Simulation summary

PBEsol predicts that a cubic SrF<sub>2</sub>(111) slab [Fm-3m, no. 225] (10.0-Å-thick slab) has a calculated direct band gap of 6.542 eV.

PBE+D3(BJ) predicts that the (11-20) surface of LaAgZnAs2 [P3m1] (4.3 Å film) has a calculated direct band gap of 1.072 eV.

LDA gives an In<sub>2</sub>PSb(11-20) slab [P3m1, no. 156] (8.9-Å-thick slab) a calculated direct band gap of 0.893 eV.

HSE06@PBE predicts that Ca3In2As4 [Pnnm] has a calculated direct band gap of 0.825 eV.

PBE predicts that a (110) slab of HgTe (~7 Å thick) has a calculated direct band gap of 0.750 eV.

r2SCAN predicts that a HfZrTi<sub>2</sub>O<sub>8</sub>(010) slab [Imm2, no. 44] (10.1-Å-thick slab) has a calculated direct band gap of 2.180 eV.

PBEsol+D3(BJ) gives an atomically thin sheet of BiInSb<sub>4</sub>Te<sub>9</sub> [Cm, no. 8] (layer count 1) a calculated direct band gap of 0.800 eV.

non-SCC DFTB+LJ (tight binding) predicts that rhombohedral BN has a calculated direct band gap of 3.946 eV. When BN (hexagonal layered, P63/mmc) is measured, the smallest direct gap is 6.36 eV (film, 300 K, photocurrent excitation spectroscopy).

HSE06 gives a Ga<sub>3</sub>P<sub>2</sub>Sb(11-20) slab [P3m1, no. 156] (7.9-Å-thick slab) a calculated direct band gap of 1.917 eV. As measured, Ga3P2Sb (alloy, F-43m) has a band gap of 1.65 eV (film).

HSE06@PBE gives GaB<sub>3</sub>N<sub>3</sub>As [Cm, no. 8] a calculated direct band gap of 1.302 eV.

PBE predicts that AgBiS<sub>2</sub> [R-3m, no. 166] has a calculated direct band gap of 1.175 eV.

HSE06 gives GeSb<sub>2</sub>Se<sub>2</sub>Te<sub>2</sub> [R3m, no. 160] a calculated direct band gap of 0.184 eV.

PBE+D3(BJ) gives MgZnCl<sub>4</sub> [C2/m, no. 12] a calculated direct band gap of 4.539 eV.

HSE06 predicts that a SiO<sub>2</sub>(010) slab [Pna2<sub>1</sub>, no. 33] (10.6-Å-thick slab) has a calculated direct band gap of 5.525 eV. In the lab, bulk SiO2 (P42/mnm) shows an optical gap of 8.75 eV (single crystal, 290 K, optical absorption threshold).

HSE06 predicts that SrMg2Bi2 [P-3m1] has a calculated direct band gap of 1.120 eV.

HSE06@PBE gives a HfSiO<sub>4</sub>(010) slab [Cmmm, no. 65] (16.3-Å-thick slab) a calculated direct band gap of 3.345 eV.

LDA gives a Cs<sub>2</sub>SnCl<sub>6</sub>(111) slab [Fm-3m, no. 225] (17.3-Å-thick slab) a calculated direct band gap of 2.484 eV. Experiment gives bulk Cs2SnCl6 (Fm-3m) an optical gap of 4.89 eV (powder, diffuse reflectance).

HSE06 predicts that a NaAsF<sub>6</sub>(001) slab [Fm-3m, no. 225] (12.1-Å-thick slab) has a calculated direct band gap of 7.546 eV.

HSE06@PBE gives the (010) surface of Ta3N5 [Cmcm] (10.2 Å film) a calculated direct band gap of 2.587 eV.

PBE predicts that a Cd<sub>3</sub>F<sub>2</sub>Br<sub>4</sub>(100) slab [I4/mmm, no. 139] (8.1-Å-thick slab) has a calculated direct band gap of 2.329 eV.

HSE06 gives an Al<sub>5</sub>P<sub>2</sub>As<sub>3</sub>(100) slab [I-4m2, no. 119] (4.0-Å-thick slab) a calculated direct band gap of 2.918 eV.

r2SCAN gives an AlBN<sub>2</sub>(11-20) slab [R3m, no. 160] (8.5-Å-thick slab) a calculated direct band gap of 3.035 eV.

rSCAN gives a rutile TiO<sub>2</sub>(100) slab (6.9-Å-thick slab) a calculated direct band gap of 2.542 eV. Measurements on bulk TiO2 (rutile, P42/mnm) find a smallest direct gap of 3.2 eV.

HSE06 gives a ZrTiO<sub>4</sub>(100) slab [Pmn2<sub>1</sub>, no. 31] (5.8-Å-thick slab) a calculated direct band gap of 5.760 eV. In experiments on bulk ZrTiO4 (alloy, Pbcn), the band gap is 3.65 eV (diffuse reflectance at room temperature).

PBE gives the (010) surface of Ga2AlN3 [Imm2] (18.9 Å film) a calculated direct band gap of 2.245 eV. Measurements on Ga2AlN3 (alloy, P63mc) find a band gap of 4.09 eV (film, photoluminescence peak).

PW91 gives TiSiC<sub>2</sub> [P6<sub>3</sub>mc, no. 186] a calculated direct band gap of 1.000 eV.

PBE+D3(BJ) predicts that NbSe<sub>2</sub>Br<sub>2</sub> [P-1, no. 2] has a calculated direct band gap of 0.901 eV.

HSE06@PBE predicts that an atomically thin sheet of SnGeBi<sub>4</sub>Te<sub>8</sub> [C2/m, no. 12] (2-layer slab) has a calculated direct band gap of 0.998 eV.

LDA gives a Sc<sub>2</sub>GaN<sub>3</sub>(001) slab [I4/mmm, no. 139] (6.6-Å-thick slab) a calculated direct band gap of 0.852 eV.

LDA predicts that a MgBe<sub>2</sub>As<sub>2</sub>(11-20) slab [P-3m1, no. 164] (7.5-Å-thick slab) has a calculated direct band gap of 1.010 eV.

r2SCAN+D4 predicts that a sheet of tetradymite-type Sb2SeTe2 [R-3m] (2 layers) has a calculated direct band gap of 0.537 eV. Experiment gives bulk Sb2SeTe2 (R-3m) a band gap of 0.34 eV (296 K, optical transmission).

PBE+D3(BJ) predicts that the (11-20) surface of MgZnO2 [R3m] (4.9 Å film) has a calculated direct band gap of 2.353 eV. Experiment gives MgZnO2 (alloy, P63mc) a band gap of 4.5 eV (film).